Simulation summary

At the LAK level, Ru3Ir intermetallic in Pmm2 (remark: doubtful: it includes the strain energy of another functional's geometry) shows a formation energy from the elements of -0.05 eV per atom. At the GAM level, Hf2ZrTiO8 (hafnium zirconium titanium oxide) in C2/m shows a direction-averaged hole mass mh (harmonic mean) of 2.360 m_0. According to HSE06, Na2Ta2Se3S in P3m1 (-1% biaxial strain in the (0001) plane) has a CBM effective mass of 0.44 m_0. At the PBEsol level, Pt7Ni5 intermetallic in Pmm2 (-1% biaxial strain in the (010) plane) shows a volume of 13.2 Å3/atom. At the AM05 level, In2PbFeCl6 in R-3 (-2.4% uniaxial strain along [11-20]) shows a net spin moment of 0.40 μ_B/atom. According to LDA, ordered Ta1.5Nb1.5W in Imm2 (at 8 GPa) has an electronic DOS in a window of about ±0.2 eV centered on the Fermi energy of 1.010 states/eV per atom. According to rev-vdW-DF2, LuInAl2O6 (lutetium indium aluminum oxide) in P4/mmm has a volume of 10.0 Å3/atom. According to PBEsol, HgB2GeO6 in R-3 (-2.25% biaxial strain in the (11-20) plane, other dimensions held) has a strain-induced change in total energy of 11.92 meV per atom and an average in-plane normal stress (+ tensile, − compressive) of -8.774 GPa. At the r2SCAN level, Mn2Pd4InAs (manganese palladium indium arsenide) in R-3m (on the lattice of Mn2Pd4InSb) shows an electronic DOS in a window of about ±0.2 eV centered on the Fermi energy of 0.366 states/eV per atom, a spin polarization near EF of -16.17 % and a maximum spin magnetic moment on a single atom of 4.356 μB. At the CHGNet 0.3.0 (machine-learned potential) level, Ba3SrRh2O9 (barium strontium rhodium oxide) in P-3m1 (at 3 GPa) shows a volume of 15.9 Å3/atom. According to PBEsol, a 2D slab of Bi2O2ClBr (-2% biaxial strain in its plane) (remark: without LO-TO splitting) has a highest optical phonon frequency at Γ of 542 cm^-1. According to PBEsol, tetragonal TaRu (-0.75% uniaxial strain along [001]) has a volume of 15.5 Å3/atom. Experiment gives unstrained TaRu (P4/mmm) a volume of 15.79 Å³/atom (diffraction).